Calculated properties

Q: What does DFT (PBEsol) give for a neutral Ti-site vacancy (site 3 of 3) in Ti5Cu3 (P4/mmm) (Cu-rich case, periodic cell with 32 atoms)?
A: The E_f is 2.84 eV.

Task: estimate the HSE06 hybrid DFT result for the (001) ScPdAg surface (Cmcm) (10.7 Å slab).
Answer: calculated electronic band gap 0.00 eV

Q: What does r2SCAN meta-GGA give for Pb replacing Zr in zirconium monosulfide (ZrS) (P4/nmm) (1/16 substitution)?
A: The ΔE_sub is 3.37 eV.

Task: estimate the Stillinger-Weber (force field) result for Hg5Se2Te3 (Imm2).
Answer: V/N 31.4 Å^3/atom

Task: estimate the r2SCAN+D4 result for P replacing Se in MgCdZn2Se4 (I-42m) (1/16 substitution).
Answer: calculated widest band gap in the vicinity of the Fermi level 1.775 eV and calculated E_LUMO − E_HOMO 0.000 eV

Task: estimate the r2SCAN+D3(BJ) result for Ag replacing Mg in chalcopyrite magnesium germanium phosphide (1/10 substitution).
Answer: ΔE_sub 2.27 eV

Q: What does DFT (PBEsol) give for Sr4Ca4SiGe3 (I4mm)?
A: The calculated electronic band gap is 0.29 eV.

Task: estimate the SevenNet-l3i5 (machine-learned potential) result for CoPtSe4 (C2/m) (remark: doubtful: it includes the strain energy of another functional's geometry).
Answer: formation energy per atom -0.31 eV atom⁻¹

Q: What does DFT (PBEsol) give for a neutral In-site vacancy (next to 4 P) in In5Ga3P6Sb2 (Fmm2) (supercell of 32 atoms)?
A: The average outward displacement of the defect's nearest neighbors is -0.280 angstrom and the largest displacement of a host atom is 0.317 angstrom.

Q: What does HSE06 hybrid DFT give for MnFeCo3NiPd2 (C2/m)?
A: The electronic density of states near the Fermi level (within about 0.4 eV) is 0.228 states/eV per atom, the near-EF spin polarization is -22.60 % and the highest spin magnetic moment among all atomic sites is 4.030 μB.

Q: What does DFT (PBEsol) give for the (001) Pt2Ni surface (I41/amd) (5.7 Å slab)?
A: The electronic density of states near the Fermi level (within about 0.2 eV) is 1.622 states/eV per atom, the near-EF spin polarization is -31.82 % and the highest spin magnetic moment among all atomic sites is 0.897 μB.

Task: estimate the rVV10 result for a sheet of Mo2SSe2Te (Cm) (4 layers).
Answer: harmonic average of the effective mass of holes over crystal directions 0.986 m_0

Q: What does HSE06 hybrid DFT give for a neutral Se-site vacancy in CaFeOSe (P21) (supercell of 32 atoms)?
A: The average outward displacement of the defect's nearest neighbors is -0.362 angstrom and the largest displacement of a host atom is 0.398 angstrom.

Q: What does r2SCAN meta-GGA give for the (100) MoNi8 surface (I4/mmm) (7.4 Å slab)?
A: The electronic density of states near the Fermi level (within about 0.2 eV) is 0.939 states/eV per atom, the near-EF spin polarization is -56.74 % and the highest spin magnetic moment among all atomic sites is 0.873 μB.

Q: What does r2SCAN meta-GGA give for PdNi (P3m1)?
A: The V/N is 13.0 Å^3/atom.

Q: What does rVV10 give for Zn replacing Cu in Cu2PtC6N8H6 (P-3m1) (1/6 substitution) (remark: doubtful: the cell isn't fully relaxed)?
A: The total spin moment per cell is 1 μB and the highest spin magnetic moment among all atomic sites is 0.134 μB.

Q: What does HSE06 hybrid DFT give for HfTaCrN3 (C2/m)?
A: The electronic density of states near the Fermi level (within about 0.4 eV) is 0.220 states/eV per atom, the near-EF spin polarization is 18.68 % and the highest spin magnetic moment among all atomic sites is 3.128 μB.

Q: What does r2SCAN meta-GGA give for the (110) surface of Ca4YIn5 (P4/mmm) (8.0 Å film) (remark: doubtful)?
A: The electronic density of states near the Fermi level (within about 0.2 eV) is 0.709 states/eV per atom.

Q: What does DFT (PBEsol) give for UBi2O6 (P-3m1)?
A: The V/N is 13.7 Å^3/atom.

Task: estimate the SevenNet-l3i5+D3(BJ) (machine-learned potential) result for Sr6TiO8 (Fm-3m).
Answer: Voigt–Reuss–Hill shear modulus 57.35 GPa, modulus of elasticity (Hill average) 142.7 GPa, C11 179.2 GPa, C12 50.10 GPa, C44 53.01 GPa and Poisson's ratio (Voigt–Reuss–Hill average) 0.244

Task: estimate the HISS result for CdZnSe2 (C2).
Answer: calculated widest band gap in the vicinity of the Fermi level 2.228 eV and calculated E_LUMO − E_HOMO 2.228 eV
In experiments on CdZnSe2 (alloy, F-43m), the band gap is 2.1 eV (experimental value quoted from Adachi's 2009 compilation).

Task: estimate the DFT (PBEsol) result for PtNiAl2 (Fm-3m).
Answer: V/N 13.1 Å^3/atom

Task: estimate the r2SCAN+rVV10 result for Ni2P2O7 (C2/m) (remark: not the ground state).
Answer: magnetic moment per atom 0.36 μ_B/atom

Q: What does LAK give for the (110) zinc-blende beryllium polonide surface (F-43m) (12.3 Å slab)?
A: The valence band maximum below the vacuum level is 4.75 eV.

Task: estimate the rev-vdW-DF2 result for the (11-20) surface of V4SnC2Se (P-6m2) (6.2 Å film) (remark: doubtful: it includes the strain energy of another functional's geometry).
Answer: specific surface energy 2.12 J m⁻²

Q: What does rSCAN give for a 2D sheet of BiSbSeTe2 (R3m) (1-layer-thick film) (remark: doubtful: it includes the strain energy of another functional's geometry)?
A: The formation energy per atom is -0.22 eV atom⁻¹.

Q: What does optB86b-vdW give for PtPd2Te4Se2 (Cm) (remark: doubtful: the average over energy may be far from the value at the Fermi level itself, and can even change the other way)?
A: The electronic density of states near the Fermi level (within about 0.4 eV) is 0.417 states/eV per atom.

Task: estimate the r2SCAN meta-GGA result for Mg3TiRh4 (P4/mmm).
Answer: a-axis length 4.342 angstrom and unit-cell parameter c 6.192 angstrom

Task: estimate the DFT (PBEsol) result for a neutral S-site vacancy (next to 2 Ag and 2 Ti) in Ti3Ag3S8 (R-3m) (28-atom simulation cell, with respect to the elemental phases).
Answer: E_f 1.52 eV

Q: What does MS0 give for Li replacing Mg (site 1 of 3) in ordered Mg0.75Zn0.25O (Cm) (1/12 substitution)?
A: The calculated widest band gap in the vicinity of the Fermi level is 2.966 eV and the calculated E_LUMO − E_HOMO is 0.000 eV.

Task: estimate the DFT (PBEsol) result for a neutral Ge vacancy (site 2 of 2) in La8Ge5Te (I-4) (28-atom cell, from the pure elements).
Answer: E_f 2.74 eV

Task: estimate the DFT-LDA result for FeNiSe4 (C2/m) (remark: doubtful: it includes the strain energy of another functional's geometry).
Answer: formation energy per atom -0.31 eV atom⁻¹